Calculated properties

AlB₂As₃ (space group P3m1, #156) (biaxial ε∥ = +0.8%, (0001) plane) was studied in rVV10, where its cell length a equals 3.437 Å, its c-axis length equals 21.24 Å, its density equals 4.180 g/cm³, its average nearest-neighbor distance equals 2.224 Å, its shortest bond length from Al to its first coordination sphere equals 2.537 Å and its maximum first-shell Al–neighbour separation r_max equals 2.696 Å. Within DFT (PBEsol), a sheet of Bi2SbAsSe3Te3 (+1% biaxial strain in its plane) is found to have a strain energy of 1.483 meV atom⁻¹ and an average in-plane stress (tensile positive) of 0.793 N/m. ordered In₀.₅Al₀.₅BN₂ (space group P3m1, #156) was studied in optB88-vdW, where its electron band mass equals 0.39 m_e. Within DFT (r2SCAN), Ta₄WN₅ (space group P6̄m2, #187) (-2% strain applied along the [0001] axis) is found to have an electronic DOS in a window of about ±0.2 eV centered on the Fermi energy of 0.192 states/eV per atom, a strain energy of 9.755 meV atom⁻¹ and a uniaxial stress (+ tensile, − compressive) of -15.03 GPa. A 2D form of NaSbBr₄ (at the lattice parameters of AgSbBr₄) was studied in DFT (PBEsol), where its EA equals 4.6 eV. ordered In₀.₅Ga₀.₅As (space group P3m1, #156) was studied in PET-MAD-S 1.6 (machine-learned potential), where its volume per atom equals 26 Å3/atom. Y₂Co₂O₃S₃ (space group P4̄m2, #115) was studied in PW91, where its total magnetic moment per atom equals 0.1 μB per atom. Tl₂Pb₂CuO₆ (space group I4/mmm, #139) (under 5 GPa) was studied in DFT (PBE), where its cell length a equals 3.773 Å, its c-axis length equals 22.76 Å, its density equals 10.07 g/cm³, its average nearest-neighbor distance equals 2.099 Å, its shortest bond length from O to its first coordination sphere equals 1.886 Å and its maximum first-shell O–neighbour separation r_max equals 2.075 Å. Dy₃Ni₄As₄ (space group Pmmm, #47) was studied in DFT (PBE), where its volume per atom equals 17 Å3/atom. Within DFT (PBE), RuCoAl2 (space group Fm-3m) (-2.4% uniaxial strain along [111], other dimensions held) is found to have a frequency of the lowest Γ-point optical mode (negative values denote imaginary frequencies) of 219.8 1/cm. Within GFN1-xTB (tight binding), ordered Si₀.₅Ge₀.₅ (space group P3m1, #156) (uniaxially strained by -1.5% along [11̄00], zero transverse strain) is found to have a strain energy of 2.226 meV atom⁻¹ and a uniaxial stress (+ tensile, − compressive) of -2.083 GPa. Within DFT (PBE), HfS2O6 (space group Pa-3) is found to have an electron band mass of 1.06 m_e. Within DFT (PBE), ordered AlIn₀.₅Ga₀.₅O₃ (space group P3̄m1, #164) (biaxial ε∥ = +0.8%, (0001) plane) is found to have a strain perpendicular to the (0001) plane of -0.593 %. ordered HgS₀.₅Se₀.₅ (space group P3m1, #156) (biaxial ε∥ = -0.75%, (0001) plane) was studied in DFT (PBE), where its volume per atom equals 29 Å3/atom. Within MACE-MPA-0 (machine-learned potential), MnFe₂Pt₃Ni₆ (space group Pmm2, #25) is found to have a frequency of the lowest Γ-point optical mode (negative values denote imaginary frequencies) of 78.81 1/cm. Within vdW-DF-C09, KLi2AuO2 (space group P1) (remark: doubtful: it relaxed to a cell whose proportions differ from the given one's by over 8%) is found to have a directionally averaged hole effective mass (harmonic mean) of 3.049 m_e and a relative energy vs. I4mm ordering of 54.52 meV atom⁻¹. Within DFT (PBEsol), TiInN2 (space group C2/m) (remark: doubtful: it includes the strain energy of another functional's geometry) is found to have a heat of formation of -0.6 eV/atom. RuNi₃Si₄ (space group Pm, #6) was studied in MACE-MPA-0 (machine-learned potential), where its volume per atom equals 13 Å3/atom. Ba₂RuTaO₆ (space group P4/mmm, #123) (biaxial ε∥ = +2.4%, (001) plane) was studied in DFT (PBEsol), where its cell length a equals 4.152 Å, its c-axis length equals 7.955 Å, its density equals 7.903 g/cm³, its average nearest-neighbor distance equals 2.171 Å, its shortest bond length from O to its first coordination sphere equals 1.943 Å and its maximum first-shell O–neighbour separation r_max equals 2.076 Å. 6H-silicon carbide (initially P63mc, polymorph 2) was studied in DFT-LDA, where its density equals 3.259 g/cm³, its average nearest-neighbor distance equals 1.878 Å, its cell length a equals 3.067 Å, its c-axis length equals 15.05 Å and its shortest Si–X distance (X any atom) equals 1.877 Å. In experiments on SiC (P63mc), the density is 3.2 g/cm³ (α (6H)) and a = 3.081, c = 15.117 Å (6H). Within PET-OMat-S (machine-learned potential), RuCoTi2Si8 (space group P2/m) is found to have a volume per atom of 15 Å3/atom. A sheet of PbBr2 was studied in DFT (r2SCAN) (remark: without LO-TO splitting), where its ω_max(Γ) equals 145 1/cm. Within MACE-MPA-0 (machine-learned potential), Fe2PtNi (space group Cmmm) is found to have an incompressibility of 195 GPa. Zr₂V₃W₄Mo (space group Cmm2, #35) (+1% strain applied along the [010] axis) was studied in MACE-MPA-0 (machine-learned potential), where its strain energy equals 1.112 meV atom⁻¹ and its uniaxial stress (+ tensile, − compressive) equals 2.204 GPa. Within rev-vdW-DF2, GeTaCSn (space group Pmm2, #25) (under 4.5 GPa) is found to have a volume per atom of 19 Å3/atom. PtNiGeSi (space group Pmn2₁, #31) (biaxial ε∥ = +0.8%, (100) plane) was studied in PW91, where its electronic DOS in a window of about ±0.2 eV centered on the Fermi energy equals 0.315 states/eV per atom. 4H-zinc sulphide was studied in PET-OMat-S+D3(BJ) (machine-learned potential), where its volume per atom equals 19 Å3/atom. Experimentally, it has a volume of 19.81 Å³/atom (4-layer polytype, diffraction). β-germanium nitride (space group P6₃/m, #176) was studied in DFT (r2SCAN) (remark: doubtful), where its directionally averaged hole effective mass (harmonic mean) equals 6.401 m_e. AuAg2Sb3 (space group Fmm2) was studied in DFT (PBE), where its volume per atom equals 23 Å3/atom. Within DFT (PBEsol), ordered CoP₀.₅As₀.₅ (space group P6̄m2, #187) is found to have a density of 7.505 g/cm³, an average nearest-neighbor distance of 2.310 Å, a cell length a of 3.414 Å, a c-axis length of 4.904 Å and an average of the 6 shortest interatomic distances from the As site of 2.346 Å. Y3Sc2GaN6 (space group P2/m) was studied in PET-OMat-S (machine-learned potential), where its volume per atom equals 13 Å3/atom. HfMo₂Cr (space group P2/m, #10) (+2.25% shear, axes [010] and [100]) was studied in DFT (PBEsol), where its average nearest-neighbor distance equals 2.634 Å, its shortest bond length from Mo to its first coordination sphere equals 2.613 Å and its maximum first-shell Mo–neighbour separation r_max equals 3.289 Å.